Computed values

Experimentally, TaC (Fm-3m) has a volume of 11.04 Å³/atom (diffraction). revPBE gives rock-salt TaC a V/N of 11.3 Å³/atom. Measurements on SiC (P3m1) find a volume of 10.33 Å³/atom (diffraction). Tersoff (force field) predicts that 21R-SiC [R3m] has a V/N of 9.8 Å³/atom. DFT-PBEsol predicts that tetragonal RuIrCuPt [P4mm] has a V/N of 13.5 Å³/atom. DFT-PBEsol gives orthorhombic Si4C3Ge [Amm2] a V/N of 12.6 Å³/atom. DFT-PBEsol gives GeSi5N8 [Pm] (+0.75% biaxial strain in the (001) plane) a V/N of 10.9 Å³/atom. Experiment gives MoSO6 (C2/c) at ambient pressure a volume of 14.08 Å³/atom (153 K, diffraction). rev-vdW-DF2 predicts that MoSO6 [Pmn21] (at 0.5 GPa) has a V/N of 13.4 Å³/atom. Experimentally, unstrained InSb (F-43m) has a volume of 33.85 Å³/atom (diffraction). rev-vdW-DF2 predicts that zinc-blende InSb [F-43m] (uniaxial strain ∥ [111]: +1.2%) has a V/N of 36.8 Å³/atom. DFT (LDA) predicts that trigonal MgZn5Se6 [P3m1] (biaxial ε_∥ = +1.6%, (10-10) plane) has a V/N of 22.7 Å³/atom. DFT-PBEsol predicts that tetragonal Pb4AlRuTa2O12 [I4/mmm] has a V/N of 12.4 Å³/atom. DFT-PBE gives triclinic Sr5Sb3O12 [P-1] (uniaxial strain ∥ [010]: -1.6%) a V/N of 14.7 Å³/atom. DFT-PBE predicts that monoclinic IrPdCo2Ge4 [Pm] has a V/N of 14.9 Å³/atom. DFT-PBE gives rhombohedral V2Te3 [R-3] (biaxial ε_∥ = +2%, (0001) plane) a V/N of 25.6 Å³/atom. Experiment gives unstrained TiMn2 (P63/mmc) a volume of 13.27 Å³/atom (diffraction). DFT-r2SCAN predicts that TiMn2 [P63/mmc] (-1.5% biaxial strain in the (0001) plane) has a V/N of 12.2 Å³/atom. As measured, unstrained Si3N4 (P31c) has a volume of 10.49 Å³/atom (diffraction). PET-MAD-S 1.6 (machine-learned potential) gives α-Si3N4 [P31c] (biaxial ε_∥ = +0.5%, (0001) plane) a V/N of 10.5 Å³/atom. PET-OMat-S (machine-learned potential) predicts that tetragonal LaSbTe [P4/nmm] (biaxial ε_∥ = +0.8%, (110) plane) has a V/N of 31.8 Å³/atom. EAM (force field) predicts that tetragonal PtCuAl4 [P4/mmm] has a V/N of 17.4 Å³/atom.